{"compound": "YTlGeBr6", "space_group": "P312", "system": "(11-20) surface, 3.6 Å film", "method": "HSE06", "remark": "doubtful: the cell's symmetry or starting geometry may have kept it from a lower structure", "surface energy [J/m2]": 0.14}
{"compound": "TiWN", "space_group": "I41md", "system": "(110) surface, 8.9 Å film", "method": "r²SCAN+SOC", "density of states within about 0.2 eV of the Fermi level [states/eV per atom]": 0.715}
{"compound": "rhombohedral Pd3AuBi2Sb6(0001) slab", "space_group": "R-3", "system": "11.1 Å film", "method": "LDA", "work function [eV]": 4.43}
{"compound": "triclinic Cu3Nb2O8", "space_group": "P-1", "method": "r²SCANh", "remark": "not the ground state; doubtful", "calculated widest gap near the Fermi level [eV]": 2.179, "expt.": "Cu3Nb2O8 (P-1): band gap 2.5 eV (film, 145 nm, 295 K, UV-vis absorption edge)"}